DFT results

HfZrNbN3 (Imm2), -1% uniaxial strain along [100] by PBEsol -> V/N 11.2 Å³/atom
trigonal Ga2AlBN4 (P3m1), external pressure of 8 GPa by HSE06@PBE -> calculated direct band gap 4.657 eV
monoclinic Sc2GaAl3N6 (Cm) by MACE-MPA-0+D3(BJ) (machine-learned potential) -> E_form -1.43 eV atom⁻¹
PtNi3GeSi3 (Pm), +0.5% biaxial strain in the (001) plane by PET-OMat-S (machine-learned potential) -> V/N 13.4 Å³/atom
Sn3Ge2 (P4/mbm) by PET-OMat-S (machine-learned potential) (remark: without LO-TO splitting) -> highest-frequency Γ mode without LO–TO splitting 119 cm⁻¹
tetragonal Mg4SeTe3 (P-4m2), under biaxial strain of +0.75% in the (100) plane by MACE-MPA-0 (machine-learned potential) -> softest optical mode frequency at q = 0 (negative if unstable) 43.55 cm⁻¹
rhombohedral LaAlO3 (R-3c) by PBE -> conduction-band effective mass 0.97 m_0
hexagonal PbCl2 (P63mc) by LDA -> V/N 26.3 Å³/atom; vs experiment: PbCl2 (Pnma): volume = 25.91 Å³/atom (diffraction)
karrooite (MgTi2O5) by PBE -> largest O–ligand distance in the first coordination shell 2.065 angstrom
AgSn (P-6m2) by PET-OMat-S (machine-learned potential) -> V/N 23.1 Å³/atom
monoclinic CuGaBr4 (C2/m), under uniaxial strain of -0.5% in the [010] direction by LDA -> calculated direct band gap 0.381 eV
tetragonal Mn6InSnC2 (P4/mmm) by LDA -> V/N 11.2 Å³/atom
monoclinic K2La2SiC3O12 (Pm), under biaxial strain of +2.25% in the (001) plane by PBEsol -> a 6.477 angstrom, cell length b 5.410 angstrom, unit-cell parameter c 8.026 angstrom, ρ 3.614 g cm⁻³, average nearest-neighbor distance 1.605 angstrom, d_min(C–first shell) 1.268 angstrom
TiOHCl (Pmm2) by PBE -> net magnetic moment μ 0.36 Bohr magnetons per atom
rhombohedral LiBiO3 (R-3c) by HSE06@PBE -> calculated E_gap 1.69 eV; vs experiment: LiBiO3 (Pccn): optical gap = 1.7 eV (diffuse reflectance)
PtRuGeSi (Pmn21) by MACE-MPA-0 (machine-learned potential) (remark: doubtful: it relaxed to a cell whose proportions differ from the given one's by over 8%) -> softest optical mode frequency at q = 0 (negative if unstable) 75.84 cm⁻¹
monoclinic CdSn5S6 (Pm), under biaxial strain of -1.5% in the (010) plane by r²SCAN+rVV10 -> harmonic mean of the directional hole effective masses 0.278 m_0, E(ε) − E(0) 2.123 meV/atom, average in-plane stress (tensile positive) -0.996 GPa
hexagonal TaSTe (P-6m2) by MACE-MPA-0 (machine-learned potential) (remark: doubtful: it includes the strain energy of another functional's geometry) -> E_form -0.64 eV atom⁻¹
hexagonal CrMoCN (P-6m2), external pressure of 4 GPa by PET-MAD-S 1.6 (machine-learned potential) -> V/N 9.2 Å³/atom
β-Si3N4 (P63/m), under uniaxial strain of +2% in the [11-20] direction by GFN1-xTB (tight binding) -> V/N 11.4 Å³/atom; vs experiment: unstrained Si3N4 (P63/m): volume = 10.39 Å³/atom (200 K, diffraction)
orthorhombic KGaOSe (Pmm2) by MACE-MPA-0 (machine-learned potential) -> E_form -1.26 eV atom⁻¹
NdCo3Si2 (Imma) by PBE -> E_form -0.65 eV atom⁻¹
trigonal Ta3Nb2VN6 (P3) by LDA -> calculated E_gap 0.00 eV
rhombohedral MgSnN2 (R3m) by PET-OMAD-S+D3(BJ) (machine-learned potential) -> V/N 13.7 Å³/atom
tetragonal CaAl2HfO6 (P4/mmm) by r²SCAN+rVV10 -> bulk modulus B 224 GPa
Ga2AlPAs2 (P3m1), -1.5% biaxial strain in the (11-20) plane by r2SCAN -> conduction-band effective mass 0.36 m_0
YSc2In3N6 (Imm2) by PBEsol -> ρ 6.760 g cm⁻³, average nearest-neighbor distance 2.266 angstrom, a 4.640 angstrom, cell length b 4.648 angstrom, unit-cell parameter c 27.67 angstrom
tetragonal AlAsO4 (I-4), in the unit cell of AlPO4 by PBE0@PBE -> calculated direct band gap 7.138 eV
trigonal Zn6Te5Se (P31m) by PBEsol -> V/N 27.0 Å³/atom
trigonal SnSSe (P3m1), under biaxial strain of +2.4% in the (0001) plane by CHGNet 0.3.0+D3(BJ) (machine-learned potential) -> V/N 23.8 Å³/atom
orthorhombic TiZrS3O (Amm2), in the unit cell of HfZrS3O by r2SCAN (remark: doubtful) -> electronic density of states near the Fermi level (within about 0.2 eV) 0.050 states/eV per atom
hexagonal ZnTaN2 (P-6m2) by PBE -> calculated E_gap 0.00 eV